DFT (r2SCAN) run on Mg2Sc4Sn3Si in Amm2 finished: optical reflectance for 589 nm light = 51.53 %, index of refraction at 589 nm = 3.082, extinction coefficient at 589 nm = 2.962, index of refraction at 193 nm = 1.146, extinction coefficient at 193 nm = 2.478
hybrid DFT (HSE06) run on Nb, (111) film, about 11 Å thick, with W for the outermost Nb finished: calculated bandgap = 0.00 eV
DFT (r2SCAN) run on orthorhombic NiSi in Pmmn finished: lattice parameter a = 2.950 Å, lattice parameter b = 3.282 Å, c-axis length = 4.671 Å; vs measured: a = 3.021 Å (synchrotron powder XRD, on the paper's own axes)
WC run on tetragonal Sr2Ir2GaSi in P4mm finished: electronic density of states near the Fermi level (within about 0.4 eV) = 0.483 states/eV per atom
vdW-DF-cx run on orthorhombic K2Li2SnTe4(110) surface in Fmm2, 17.3 Å thick finished: ionization energy = 5.50 eV
hybrid DFT (HSE06) run on LaAu9Bi2 in C2/m, Si substituting for Bi, 1 in 6 finished: electronic density of states near the Fermi level (within about 0.4 eV) = 0.351 states/eV per atom
hybrid DFT (HSE06) run on tetragonal Hf5Mn4Ru(110) surface in P4/mmm, 6.7 Å thick finished: calculated bandgap = 0.00 eV
DFT (PBEsol) run on Al4PN3 in Pm-3m finished: electron band mass = 0.26 m_0
PET-OMat-S (machine-learned potential) run on trigonal In2AlPSb2 in P3m1, neutral aluminum antisite on the indium site (Al_In) (site 4 of 4), 48-atom simulation cell, with respect to the elemental phases finished: formation energy = -0.40 eV
SevenNet-l3i5 (machine-learned potential) run on trigonal PdZn2F6 in P-31m, neutral hydrogen interstitial defect (H_i), 27-atom simulation cell, with respect to the elemental phases finished: formation energy = -0.42 eV
BEEF-vdW run on tetragonal Hf5N4(100) surface in I4/m, 7.1 Å thick finished: vacuum work function = 3.06 eV
r2SCAN+D3(BJ)-ATM run on L13 Pt3Cu, neutral copper antisite on the platinum site (Cu_Pt) (next to 2 Cu and 10 Pt), 32-atom supercell finished: electronic density of states near the Fermi level (within about 0.4 eV) = 0.862 states/eV per atom
hybrid DFT (HSE06) run on monoclinic Sr2SbSnP(010) surface in P21/m, 17.6 Å thick finished: E_surf = 0.60 J/m²
DFT (r2SCAN) run on orthorhombic GeSi8C in Imm2, neutral silicon-site vacancy (V_Si) (site 2 of 8), 50-atom simulation cell, with respect to the elemental phases finished: formation energy = 2.02 eV
hybrid DFT (HSE06) run on trigonal MgCd2S2Te in P3m1 finished: lattice parameter a = 4.265 Å, c-axis length = 10.55 Å, crystallographic density Dx = 4.404 g/cm^3, average nearest-neighbor distance = 2.581 Å, minimum nearest-neighbour distance = 2.539 Å
DFT (r2SCAN) run on trigonal SrRh2O6 in P-31m finished: magnetic moment per atom = 0.44 Bohr magnetons per atom
r2SCAN+rVV10 run on triclinic Zr4CN3 in P-1, boron on the carbon site (B_C), 1 of 4 replaced (remark: doubtful: it includes the strain energy of another functional's geometry) finished: substitutional energy = 0.98 eV
TASK run on tetragonal BeHg3Te4(100) surface in I-42m, 12.6 Å thick (remark: doubtful: the cells may differ in a second way, such as a distortion that only some of them made, so their differences needn't come from the stated change) finished: ionization energy = 5.17 eV
DFT (r2SCAN) run on monoclinic CuAsO4 in C2/c, neutral copper-site vacancy (V_Cu), 36-atom supercell finished: calculated widest gap in the density of states around EF = 1.009 eV, calculated energy gap between occupied and unoccupied states = 0.173 eV
DFT (PBEsol) run on Ga6AlBAs8 in Pm, neutral As-on-Al antisite, 64-atom cell finished: calculated energy gap between occupied and unoccupied states = 0.000 eV
OFR2 run on TaPd6Cu5, thin film exposing the (010) face, approximately 12 Å in thickness, {110}-oriented with respect to the parent tetragonal axes finished: electronic density of states near the Fermi level (within about 0.2 eV) = 0.327 states/eV per atom
DFT (LDA) run on rhombohedral In2O3, palladium on the indium site (Pd_In), 1 of 12 replaced finished: total magnetization of the cell = 0.956 μB, largest atomic spin magnetic moment = 0.494 μB
hybrid DFT (HSE06) run on cubic LaScGa2(110) surface in Fm-3m, 10.0 Å thick (remark: doubtful: it includes the strain energy of another functional's geometry) finished: E_surf = 0.98 J/m²
DFT (PBEsol) run on trigonal LaAgCdP2 in P3m1, cobalt on the silver site (Co_Ag), 1 of 9 replaced finished: substitutional energy = 0.66 eV